DFT results

YAgV2O6 [Pmn2_1, #31]
functional: DFT (r2SCAN)
max. atomic spin moment m_s: 0.990 μ_B

Sb2Ti2V2O11 [C2/m, #12]
functional: DFT (r2SCAN)
max. atomic spin moment m_s: 1.050 μ_B

CaYFe4O7 [C2]
functional: PBE+U
max. atomic spin moment m_s: 3.940 μ_B

MgMnTe2 [Cm, #8], +2.25% uniaxial strain along [001], other dimensions held
functional: DFT-PBEsol
max. atomic spin moment m_s: 4.157 μ_B
E_strain: 2.769 meV atom⁻¹
uniaxial stress (+ tensile, − compressive): 1.295 GPa

CsKRuF6 [F-43m, #216]
functional: DFT-PBE
max. atomic spin moment m_s: 1.624 μ_B

MnSe [F-43m, #216], spins ferromagnetic
functional: DFT (r2SCAN)
max. atomic spin moment m_s: 4.489 μ_B

KCrGeO4 [P2_13, #198]
functional: DFT (r2SCAN)
max. atomic spin moment m_s: 2.760 μ_B

TiV2NbO8 [C2/m], +1% biaxial strain in the (010) plane
functional: hybrid DFT (HSE06)
max. atomic spin moment m_s: 1.213 μ_B

LiCoF4 [P2_1/c, #14], -2% uniaxial strain along [100]
functional: RPBE
remark: not the ground state
max. atomic spin moment m_s: 3.104 μ_B
experiment: unstrained LiCoF4 (P21/c): ordered moment = 3.62 μB (for Co, 2 K, neutron powder diffraction)

O3-type NaCrS2
functional: r²SCAN+rVV10
max. atomic spin moment m_s: 3.038 μ_B
experiment: ordered moment = 3 μB (O3-type layered, rhombohedral, for Cr, quoted experimental value)

Na2Mn2Ge2O7 [P-31m, #162]
functional: DFT (r2SCAN)
max. atomic spin moment m_s: 4.530 μ_B

La3Ga5MnO14 [P321, #150]
functional: DFT (r2SCAN)
max. atomic spin moment m_s: 2.910 μ_B

CuZn3O4 [C2/m], -0.5% biaxial strain in the (001) plane
functional: DFT (r2SCAN)
max. atomic spin moment m_s: 0.647 μ_B

CoC2N2S2, nanosheet, +1.5% uniaxial strain in its plane, at right angles to a shortest lattice vector
functional: DFT-PBE
max. atomic spin moment m_s: 0.763 μ_B
E_strain: 1.913 meV atom⁻¹
2D uniaxial stress σ (positive in tension): 1.510 N/m

Li3Ni3OF7 [R3m, #160]
functional: PBE+U
max. atomic spin moment m_s: 1.810 μ_B

HfNbTi2O8 [Cmm2, #35]
functional: DFT-PBEsol
max. atomic spin moment m_s: 0.278 μ_B